Calculated properties

compound  symmetry  case  experiment  method  remark  result
ordered MgSe₀.₂₅Te₀.₇₅  No. 115  +1.5% biaxial strain in the (100) plane  -  MACE-MPA-0 (machine-learned potential)  -  energy relative to the unstrained cell 2.951 meV/atom; mean in-plane stress, positive in tension 0.971 GPa
BaPb  No. 63  -  -  rSCAN  -  density of states within about 0.2 eV of the Fermi level 0.356 states/eV per atom
InB₂AlN₄  No. 115  -  -  MACE-MPA-0 (machine-learned potential)  -  elastic constant C44 112.0 GPa; Poisson's ratio (Hill average) 0.287; longitudinal speed of sound in a polycrystal 8.604 km/s; transverse speed of sound in a polycrystal 4.700 km/s; elastic Debye temperature 746.1 K
Hf2Ag  I4/mmm  +3% biaxial strain in the (001) plane, other dimensions held  -  DFT (PBEsol)  -  density of states within about 0.2 eV of the Fermi level 0.426 states/eV per atom; mean Fermi velocity 4.336 10⁵ m/s; energy relative to the unstrained cell 28.35 meV/atom; mean in-plane stress, positive in tension 7.102 GPa
TiNiSi₂  No. 31  -0.8% biaxial strain in the (001) plane  -  DFT (PBEsol)  -  longest distance from Ni to its first shell of neighbours 2.553 Å; strain normal to the (001) plane 0.553 %
chalcopyrite copper gallium selenide  -  -0.5% uniaxial strain along [110]  -  DFT (PBEsol)  -  energy relative to the unstrained cell 0.143 meV/atom; uniaxial stress, positive in tension -0.431 GPa
Cd₄STe₂Se  No. 25  -  -  r2SCAN meta-GGA  -  volume 31.0 Å³/atom
Cd₃Se₂Te  No. 36  -1.2% uniaxial strain along [100]  -  PET-OMAD-S+D3(BJ) (machine-learned potential)  -  energy relative to the unstrained cell 0.532 meV/atom; uniaxial stress, positive in tension -0.482 GPa
TiTaO₄  No. 65  -  -  DFT (PBE)  -  density 7.082 g/cm³; mean distance to the nearest neighbour 2.017 Å; lattice constant a 6.673 Å; lattice constant b 6.811 Å; lattice constant c 3.021 Å; mean distance from the Ta site to its 6 nearest neighbours 2.024 Å
NbWReS₆  -  atomically thin sheet, -0.5% uniaxial strain in its plane, at right angles to a shortest lattice vector  -  DFT (PBE)  -  electron affinity 4.43 eV
Al4TeSe2S  P3m1  -  -  HSE06@PBE  -  computed band gap 1.18 eV
nickel(IV) oxide  No. 227  -  -  MACE-MPA-0 (machine-learned potential)  -  volume 10.4 Å³/atom
half-Heusler IrMnSb  F-43m  +1.2% uniaxial strain along [001]  -  MACE-MPA-0 (machine-learned potential)  -  energy relative to the unstrained cell 0.862 meV/atom; uniaxial stress, positive in tension 1.199 GPa
full-Heusler LiRhGa₂  -  -  -  r2SCAN meta-GGA  -  density of states within about 0.2 eV of the Fermi level 0.349 states/eV per atom; mean Fermi velocity 8.977 10⁵ m/s
zirconium(I) fluoride  No. 166  -  -  PBE+D3(BJ)  -  volume 16.6 Å³/atom
Au2CuSn  P4mm  -  -  DFT-LDA  doubtful  mean Fermi velocity 9.361 10⁵ m/s
spinel tin(IV) nitride  -  -  band gap = 1.55 eV (γ, spinel)  r2SCAN+D3(BJ)  -  computed smallest direct gap 0.932 eV
palladium thiophosphate  No. 164  +3% uniaxial strain along [1-100], other dimensions held  -  rev-vdW-DF2  -  mean electron mass 0.97 m_e
Rb₂TlBiCl₆  No. 225  -  -  DFT (PBEsol)  -  mean electron mass 0.27 m_e
NbWS₂Se₂  -  atomically thin sheet, -0.75% biaxial strain in its plane  -  DFT-LDA  -  work function 5.88 eV
h-BN  P63/mmc  +3% biaxial strain in the (0001) plane  -  r2SCAN meta-GGA  doubtful  hole mass (harmonic mean over directions) 1.028 m_e
La₄CuAlO₈  No. 12  +1.2% biaxial strain in the (010) plane  -  PBE+U  doubtful  mean electron mass 1.71 m_e
MnPdTe2  P-3m1  -1% uniaxial strain along [0001]  -  DFT (PBE)  -  density of states within about 0.2 eV of the Fermi level 0.518 states/eV per atom; spin polarisation near the Fermi level 14.55 %; largest spin moment on one atom 3.422 μB
Na₂Co₃Au  No. 194  -  -  DFT (PBE)  -  net moment 0.81 μB/atom
cubic strontium titanium oxide  No. 221  -  electronic permittivity = 6.1 (refractive index squared)  DFT (PBEsol)  -  mean electronic relative permittivity 6.394
HfTaAl₃C₄  No. 187  -  -  SevenNet-l3i5 (machine-learned potential)  -  volume 11.5 Å³/atom
CuZn2O3  P3m1  -  -  DFT-LDA  -  energy of formation -1.34 eV/atom
lambda-manganese(IV) oxide  -  -  MnO2 (P42/mnm): volume = 9.26 Å³/atom (diffraction)  CHGNet 0.3.0+D3(BJ) (machine-learned potential)  -  volume 11.5 Å³/atom
ordered Ta₀.₅Nb₀.₅Cl₄  No. 89  -  -  DFT (PBEsol)  -  energy of formation -1.35 eV/atom
SmNiSn₄  No. 63  -  -  DFT (PBE)  -  lattice constant a 4.274 Å; lattice constant b 20.89 Å; lattice constant c 6.486 Å
MoSn₂  No. 180  -  -  PET-OMat-S (machine-learned potential)  without LO-TO splitting  top optical phonon 200 cm-1
SrSnO₂  No. 11  -  -  r2SCAN meta-GGA  doubtful: it includes the strain energy of another functional's geometry  energy of formation -2.21 eV/atom